{"compound": "trigonal Ba2CaNb3O9", "space_group": "P-3m1, No. 164", "method": "MACE-MPA-0 (machine-learned potential)", "average volume per atom [Å³/atom]": 14}
{"compound": "Ru8Ga", "space_group": "I4/mmm", "method": "r2SCAN meta-GGA", "average volume per atom [Å³/atom]": 14}
{"compound": "CaSc2Pt3", "space_group": "P4/mmm", "method": "vdW-DF2", "mean density of states in a window of roughly ±0.2 eV centred on E_F [states/eV per atom]": 0.553}
{"compound": "Mg3CdF8", "space_group": "Cmmm", "method": "DFT-LDA", "remark": "doubtful", "orientationally averaged effective hole mass (harmonic average) [m_e]": 1.524}
{"compound": "ReFe5Ni", "space_group": "R3m", "method": "r2SCAN meta-GGA", "remark": "doubtful", "heat of formation [eV per atom]": 0.1}
{"compound": "orthorhombic Sc4N2Te3", "space_group": "Pnma, No. 62", "system": "+3% strain along the [100] axis, no transverse cell relaxation", "method": "PET-MAD-S 1.6 (machine-learned potential)", "total energy per atom referenced to zero strain [meV/atom]": 6.614, "axial stress under uniaxial loading (tensile positive) [GPa]": 2.975}
{"compound": "tetragonal Ni3Pd", "space_group": "I4/mmm, No. 139", "method": "GGA-PBEsol", "magnetic moment [μ_B/atom]": 0.6, "lab value": "Ni0.75Pd0.25 (alloy, Fm-3m): saturation moment per atom 0.59 μB"}
{"compound": "ilmenite-type ZnSnO3", "space_group": "R-3", "system": "-3% uniaxial strain along [0001]", "method": "HSE06 hybrid DFT", "electron band mass [m_e]": 0.24}